First-principles data

PdNi₂ [C2/c] | EAM (force field) | V/N 12.4 Å³/atom
WSSe [P6̄m2], biaxial ε∥ = -2%, (0001) plane | SCAN | harmonic average of the effective mass of holes over crystal directions 0.619 m0
digold trisulfide [Fdd2] | vdW-DF-C09 | V/N 20.0 Å³/atom
OsPSb [Pmn21] | PET-MAD-S 1.6 (machine-learned potential) | lowest q = 0 optical phonon frequency ν_opt (minus sign if imaginary) 101.8 cm-1
ordered Hg₀.₅Cd₀.₅S₀.₇₅Se₀.₂₅ [P3m1] | PBE+D3 | formation energy from the elements -0.43 eV/atom
ordered Sn₀.₂₅Si₀.₇₅O₂ [Immm], biaxial ε∥ = +3%, (010) plane | DFT (PBEsol) | computed electronic band gap 2.81 eV
Fe₇Co [Immm] | MEAM (force field) | polycrystalline shear modulus in the Voigt-Reuss-Hill approximation 82.06 GPa | Young's modulus E in the Hill approximation 214.5 GPa | VRH Poisson's ratio 0.307 | vL (polycrystal) 6.073 km s⁻¹ | vt (polycrystal) 3.204 km s⁻¹ | Debye characteristic temperature from elastic data 470.0 K
Sn2SSe3, sheet | DFT (PBEsol) (remark: doubtful) | ionization energy 6.04 eV
Ni3PdGeSi3 [Pm] | revPBE | formation energy from the elements -0.38 eV/atom
sodium orthostannate [P1̄], under uniaxial strain of -1.5% in the [001] direction | PET-MAD-S 1.6 (machine-learned potential) | V/N 14.7 Å³/atom; vs experiment: unstrained Na4SnO4 (P-1): volume 15.05 Å³/atom (293 K, diffraction)
chalcopyrite copper indium diselenide [I4̄2d] | HSEsol | computed lowest direct bandgap 0.544 eV; vs experiment: band gap 1.0 eV (chalcopyrite, direct)
SiSSe [P3m1], same cell size and shape as GeSSe | PET-OMat-S+D3(BJ) (machine-learned potential) | bulk modulus K 17 GPa
Ge2C [P3m1], at 2 GPa | DFT (PBEsol) | lattice constant a 3.207 Å | c lattice constant 19.69 Å | ρ_calc 5.954 g/cm3 | minimum first-shell coordination distance d_min of Ge 1.967 Å | (V − V0)/V0 -2.042 %
Nb₂S₅ [I4/mmm] | DFT (PBE) | V/N 34.5 Å³/atom
TiSnF₈, atomically thin sheet, biaxially strained in plane by -1% | LAK | electron affinity 6.80 eV
PbSr₃F₈ [C2/m] | PBE+D3 | V/N 17.1 Å³/atom
Mn₂PtZn [P4/mmm] | SevenNet-l3i5 (machine-learned potential) | polycrystalline shear modulus in the Voigt-Reuss-Hill approximation 32.46 GPa | Young's modulus E in the Hill approximation 88.48 GPa | highest Γ-point phonon frequency of the simulation cell 225.6 cm-1
LaFe₃Si₂ [P6/mmm] | DFT (PBE) (remark: not the ground state; doubtful) | mean density of states in a window of roughly ±0.2 eV centred on EF 1.132 states/eV per atom
InVTe₄ [P2/m] | r2SCAN meta-GGA | computed electronic band gap 0.00 eV
Hf₃Si₃N₈ [Imm2] | DFT (PBE) | lowest q = 0 optical phonon frequency ν_opt (minus sign if imaginary) -125.3 cm-1 | average electronic part of the relative permittivity 7.331 | orientationally averaged refractive index in the long-wavelength limit 2.708
Fe₅Ni₃Pt₂ [R3̄m] | MACE-MPA-0 (machine-learned potential) | formation energy from the elements 0.01 eV/atom
Ni4In3Al3 [P2/m], +2.4% uniaxial strain along [100], other dimensions held | DFT (PBE) | mean density of states in a window of roughly ±0.2 eV centred on EF 0.313 states/eV per atom | axial stress under uniaxial loading (tensile positive) 4.562 GPa
Cd2Zn2S3Se [P3m1] | DFT (PBEsol) | me* 0.12 m0
WTi₂ [I4/mmm], biaxial ε∥ = +0.75%, (001) plane | PET-OMAD-S (machine-learned potential) | V/N 16.1 Å³/atom